DFT results

formula  space group  system  theory  remark  result  experimental value
Cu2MnAl Heusler alloy  -  -  LAK  -  formation energy -0.21 eV per atom  -
calcium aluminum silicon nitride (CaAlSiN3)  Cc  structure relaxed at the r²SCAN level  DD-r²SCANH  -  computed least direct gap 5.62 eV  CaAlSiN3 (Cmc21): optical gap = 5.3 eV (powder, absorption edge, approximate, diffuse reflection)
312 MAX phase Ti3GeC2  -  -  r²SCAN+rVV10  -  lattice constant a 3.084 Å; lattice constant c 17.762 Å  a = 3.09, c = 17.76 Å
Be3Al2Si6O18  P6/mcc  -  DFT-r2SCAN  -  formation energy -3.07 eV per atom  formation enthalpy = -9007 kJ/mol (beryl, 298 K)
B2 PdAl  -  -  vdW-DF-cx  -  lattice constant a 3.050 Å  a = 3.036 Å (CsCl type, high-temperature form)
wurtzite zinc(II) sulfide  P63mc  -  r²SCAN+D4  -  formation energy -0.99 eV per atom  ZnS (sphalerite, F-43m): formation enthalpy = -1.0674 eV/atom (298.15 K)
CaF2  Fm-3m  -  r²SCAN0  -  electronic permittivity 2.07  electronic permittivity = 2.036 (extrapolated from visible refractive index, refractive index dispersion)
Zn2MoO4(TeO3)  P21  -  PBE+U  -  formation energy -1.73 eV per atom  -
dimorphite (tetraarsenic trisulfide)  -  -  PBE0  it relaxed far from the starting structure  computed band gap 3.98 eV  -
half-Heusler MnNiSb  F-43m  -  vdW-DF-cx  -  formation energy -0.17 eV per atom  -
YbIn3  Pm-3m  -  DFT-r2SCAN  -  formation energy -0.49 eV per atom  -
wurtzite GaN  P63mc  on the r2SCAN structure  r²SCAN0  -  computed band gap 4.18 eV  band gap = 3.39 eV (2H, 300 K)
natrotantite (Na2Ta4O11)  -  -  r²SCAN+D3  -  formation energy -3.01 eV per atom  -
rhombohedral tetraboron carbide  -  -  HSE06+D3  -  elastic constant C33 564 GPa; elastic constant C44 158 GPa; elastic constant C66 207 GPa  -
demicheleite-(I) (bismuth sulfide iodide)  -  -  HSE06+D3  -  lattice constant a 8.318 Å; lattice constant b 4.122 Å; lattice constant c 10.015 Å  a = 8.513, b = 4.176, c = 10.262 Å (powder X-ray diffraction, on the paper's own axes)
half-Heusler LiCdP  -  -  vdW-DF-cx  -  volume 18.6 Å³ per atom  -